sodium bismuth sulfide NaBi3S5 (C2/m) | DFT-PBE | computed minimum direct energy gap: 1.26 eV
lithium niobium selenide Li3NbSe4 (P-43m) | DFT-HSE06 | computed minimum direct energy gap: 3.41 eV
EuH2B2O5 (P31m) | DFT-r2SCAN | computed minimum direct energy gap: 2.51 eV
Mg4Rb3Sb5O18 (C2), NM calculation | r2SCAN+rVV10 | computed minimum direct energy gap: 3.25 eV
UB2O6 (C2/c) | r2SCAN+rVV10 | computed minimum direct energy gap: 2.77 eV
LiCeCuP2 (P3m1) | DFT-HSE06 | computed minimum direct energy gap: 1.46 eV
Cs2PoO3 (P321) | DFT-HSE06 | computed minimum direct energy gap: 4.63 eV
yttrium silver selenide YAgSe2 (R-3m) | HSEsol | computed minimum direct energy gap: 2.85 eV | density: 6.33 g/cc | E_hull (compound itself excluded from the hull): 47 meV atom⁻¹ [experiment: YAgSe2 (orthorhombic, AgErSe2 type, P212121): density 5.79 g/cm³ (X-ray density)]
lithium vanadium chloride Li2VCl4 (Imma) | DFT-r2SCAN | computed minimum direct energy gap: 2.53 eV
yttrium tin bromide Y3SnBr5 (C2/m) | DFT-HSE06 | computed minimum direct energy gap: 0.61 eV
ordered Cs0.25K0.75F (I-43m) | DFT-HSE06 | computed minimum direct energy gap: 7.70 eV | density: 3.15 g/cc | E_hull (compound itself excluded from the hull): 20 meV atom⁻¹
cesium magnesium chloride CsMgCl3 (P63/mmc) | DFT-HSE06 | computed minimum direct energy gap: 6.80 eV [experiment: band gap 8.5 eV]
barium strontium tungsten oxide Ba2SrWO6 (R-3) | DFT-HSE06 | computed minimum direct energy gap: 4.46 eV
CaGe2F6 (P42/m) | DFT-PBE | computed minimum direct energy gap: 4.67 eV
Tl3WO3F3 (Pc) | r2SCAN+rVV10 | computed minimum direct energy gap: 3.56 eV
rubidium holmium chloride RbHoCl4 (P2/c) | DFT-HSE06 (remark: 4f levels left out) | computed minimum direct energy gap: 6.68 eV
scheelite-type TcTlO4 | DFT-HSE06 | computed minimum direct energy gap: 3.24 eV
cubic CdF2 | DFT-r2SCAN | computed minimum direct energy gap: 4.30 eV [experiment: smallest direct gap 8.7 eV]
Mg2NCl (I-42d) | DFT-HSE06 | computed minimum direct energy gap: 3.38 eV
sodium silver iron fluoride NaAg2FeF6 (Fm-3m) | r2SCAN+U | computed minimum direct energy gap: 2.80 eV
PtAgAsS2 (Cmc21) | DFT-HSE06 | computed minimum direct energy gap: 1.14 eV
MnBr2 (I-42d) | r2SCAN+rVV10 | computed minimum direct energy gap: 3.82 eV [experiment: MnBr2 (P-3m1): band gap 4.4 eV (film, 1 layer, 1.7 K, scanning tunnelling spectroscopy)]
intermetallic LiScPb (F-43m) | r2SCANh | computed minimum direct energy gap: 1.59 eV | density: 5.62 g/cc
Cs2SeF6 (Fm-3m) | DFT-HSE06 | computed minimum direct energy gap: 5.81 eV